Simulation summary

monoclinic barium dititanate (C2), -3.6% isotropic strain within the (100) plane
functional: PBE0
calculated bandgap: 4.19 eV
experiment: BaTi2O5 (C2): optical gap = 3.4 eV (roughly, at an unstated temperature, from the optical absorption edge, on a single crystal)

rhombohedral Zr3CN (R-3), uniaxial strain ε = -1.6% along [0001]
functional: r2SCAN+SOC
calculated bandgap: 0.00 eV

CrTaSe4, sheet, +0.8% uniaxial strain along a shortest lattice vector
functional: PBEsol
calculated bandgap: 0.00 eV

Cd4HfSnO8 (P2/m)
functional: SCAN
calculated bandgap: 1.42 eV

akimotoite (magnesium metasilicate) (R-3), uniaxial strain ε = -2% along [0001]
functional: HSE06@PBE
calculated bandgap: 8.07 eV
experiment: unstrained MgSiO3 (enstatite, Pbca): band gap = 8.8 eV (300 K, normal-incidence specular reflectance)

InGaAl2O6 (R3), +1.2% biaxial strain in the (0001) plane
functional: PBE+D3(BJ)
calculated bandgap: 2.84 eV

InAlN2 (P3m1), -0.75% biaxial strain in the (0001) plane
functional: GW (G0W0 from PBE)
calculated bandgap: 2.00 eV
experiment: Al0.5In0.5N (alloy, wurtzite, P63mc): optical gap = 2.56 eV (film, sputtered on sapphire, degenerate n-type 10^20-10^21 cm-3, Burstein-Moss shifted)

cubic rubidium aluminate (Fd-3m)
functional: r2SCAN
calculated bandgap: 4.27 eV

Ge4Te3S, sheet, +1.6% biaxial strain in its plane
functional: PBE0@PBE
calculated bandgap: 2.09 eV

NbSn2O6 (P-3m1), on the lattice of NbTi2O6
functional: PBE+U
calculated bandgap: 0.00 eV

hcp Y (P63/mmc)
functional: r2SCAN+rVV10
calculated bandgap: 0.00 eV
experiment: band gap = 0 eV (α, a metal, no gap)

rhombohedral ordered AlAs0.2Sb0.8 (R3m), +2% isotropic strain within the (0001) plane
functional: PBEsol
calculated bandgap: 0.29 eV

tetragonal BaAl2HfO6 (P4/mmm)
functional: GW (G0W0 from PBEsol)
calculated bandgap: 3.60 eV

greenockite (cadmium sulfide), at p = 3 GPa
functional: r2SCAN
calculated bandgap: 1.71 eV
experiment: CdS (wurtzite, P63mc) at ambient pressure: band gap = 2.42 eV (at Γ)

anatase TiO2 (I41/amd)
functional: r2SCAN0
calculated bandgap: 4.71 eV
experiment: band gap = 3.21 eV (anatase, powder, UV-vis diffuse reflectance)

SnPtS4, sheet
functional: HSE06
calculated bandgap: 2.17 eV